r²SCAN+SOC gives a neutral Si-site vacancy (14-fold site) in Ti2NbSi6 (space group C222, #21) (36-atom cell, from the pure elements) (remark: doubtful: it includes the strain energy of another functional's geometry) a defect formation energy of 2.80 eV.
MACE-MPA-0 (machine-learned potential) gives a Si dopant on an Al site (next to 4 Co and 4 Ni) in CoNi3Al2 (space group P4mm, #99) (1 in 8) a substitution energy of -0.37 eV.
HSE06 gives a (110)-oriented slab of Y3ScIn4 (about 10 Å thick, with Zn for the outermost In) a work function of 3.52 eV.
r²SCAN+rVV10 predicts that a (100) slab of Fe7Ga3 (space group C2/m, #12) (12.7 Å film) has a net moment of 1.75 μB per atom.
r²SCAN gives Fe substituting for Ir in ZnIrF6 (space group R-3) (1 in 4) a net spin moment of the cell of 9 μB and a largest spin moment on one atom of 4.195 μB.
BEEF-vdW gives a neutral Al-site vacancy (next to 2 Al) in Y3CuAl3 (space group P-1, #2) (28-atom cell, from the pure elements) (remark: doubtful: it includes the strain energy of another functional's geometry) a defect formation energy of 1.92 eV.
r²SCAN predicts that Ba3SrLa4N4Se4 (space group P1, #1) has a mean distance from Sr to its nearest neighbour of 2.677 Å.
TASK gives MgSiO3 post-perovskite a theoretical band gap of 7.60 eV. As measured, MgSiO3 (enstatite, Pbca) has a band gap of 8.8 eV (300 K, normal-incidence specular reflectance).
vdW-DF3-opt2 predicts that a (100) slab of Ga3Al2N2P3 (space group I-4m2, #119) (7.2 Å film) has an ionization potential of 5.02 eV.
r²SCAN predicts that a (010)-oriented slab of CdNiF4 (about 10 Å thick ({110} on the underlying tetragonal axes)) has a largest spin moment on one atom of 1.755 μB.
GGA-PBEsol predicts that a (110) slab of LaScPd2 (space group P4/mmm, #123) (11.9 Å film) has a work function of 3.02 eV.
BEEF-vdW predicts that Ge substituting for Sn in Au7AgSn2Sb2 (space group C2/m) (1 in 8) has a density of states within about 0.4 eV of the Fermi level of 0.373 states/eV per atom.
HSE06 predicts that a Pb dopant on an Au site (site 2 of 3) in ScAu3O6 (space group P-1, #2) (4.76% Pb) (remark: doubtful) has a theoretical widest gap near the Fermi level of 1.192 eV.
r²SCAN+D3(BJ) predicts that a neutral Se-on-S antisite in Hf2SSe3 (space group P3m1, #156) (24-atom cell, from the pure elements) has a defect formation energy of 0.49 eV.
r²SCAN+SOC gives a Ge dopant on an In site in Au8Ag3In2 (space group Cmmm, #65) (1 in 4) a density of states within about 0.4 eV of the Fermi level of 0.298 states/eV per atom.
LDA predicts that a (010) slab of AuCoS2 (space group P2/c, #13) (9.9 Å film) (remark: doubtful: it includes the strain energy of another functional's geometry) has a surface energy of 0.96 J/m².
LDA gives a (11-20) slab of Rb3OI (space group P63/mmc, #194) (11.6 Å film) (remark: doubtful: it includes the strain energy of another functional's geometry) a surface energy of 0.16 J/m².
r²SCAN+SOC gives BaPdCuSb2 (space group P4/nmm, #129) a density of states within about 0.4 eV of the Fermi level of 0.379 states/eV per atom.
r²SCAN predicts that a (100) slab of MgZn4Se5 (space group I-4, #82) (18.0 Å film) has an electron affinity of 4.40 eV.
r²SCAN+SOC gives Ru4Pt (space group P63/mmc, #194) a density of states within about 0.4 eV of the Fermi level of 0.912 states/eV per atom.
PBEsol+SOC gives a (111) slab of Cs2UBr6 (space group Fm-3m, #225) (19.1 Å film) (remark: doubtful: differences from other cells or methods may come from unequal k-meshes, smearings or other settings) a surface energy of 0.07 J/m².
HSE06 predicts that a (010) slab of MnCoAlB2 (space group Amm2, #38) (10.1 Å film) has a work function of 4.86 eV.
HSE12 gives Si substituting for Ru in L12 NbRu3 (space group Pm-3m) (1 in 24) a density of states within about 0.4 eV of the Fermi level of 0.729 states/eV per atom.
HSE06 gives a (0001) slab of Ti6Sn2O (space group P-3m1, #164) (18.9 Å film) (remark: doubtful: it includes the strain energy of another functional's geometry) a surface energy of 2.05 J/m².
PET-MAD-S 1.6 (machine-learned potential) predicts that In2Te3 (space group R-3c, #167) has a volume of 32.5 Å³ per atom. Measurements on In2Te3 (F-43m) find a volume of 35.18 Å³/atom (diffraction).
rVV10 gives Ta2CrS5Se (space group Cm, #8) a net moment of 0.22 μB per atom.
PBEsol+DMFT predicts that Cu substituting for Cr in Cr2GaC MAX phase (space group P63/mmc) (1 in 16) has a largest lasting moment of a d shell in the paramagnet of 0.471 μB and a largest instantaneous moment of a d shell of 1.964 μB.
PET-OMat-S (machine-learned potential) predicts that Co2NiAl (space group R3m, #160) has a volume of 11.6 Å³ per atom.
GGA-PBEsol predicts that As substituting for Si in epsilon-FeSi (space group P213) (1 in 16) has a net spin moment of the cell of 1 μB and a largest spin moment on one atom of 0.095 μB.
r²SCAN gives a N dopant on an O site (next to 1 Fe and 1 Mn) in Sr3MnFeO7 (space group I4mm, #107) (1 in 28) a lattice constant a of 3.823 Å, a lattice constant c of 20.00 Å, a mean distance from the doped site to its 2 nearest neighbours of 1.884 Å and a change in volume per atom of 0.059 %.
TPSS gives Rb2CuAuI2Br4 (space group Fmmm, #69) (remark: doubtful: it includes the strain energy of another functional's geometry) an energy of formation of -0.87 eV per atom.
PET-OMAD-S (machine-learned potential) predicts that the (100) surface of TiSnSb (space group Fddd) (8.2 Å film) has a surface energy of 1.18 J/m².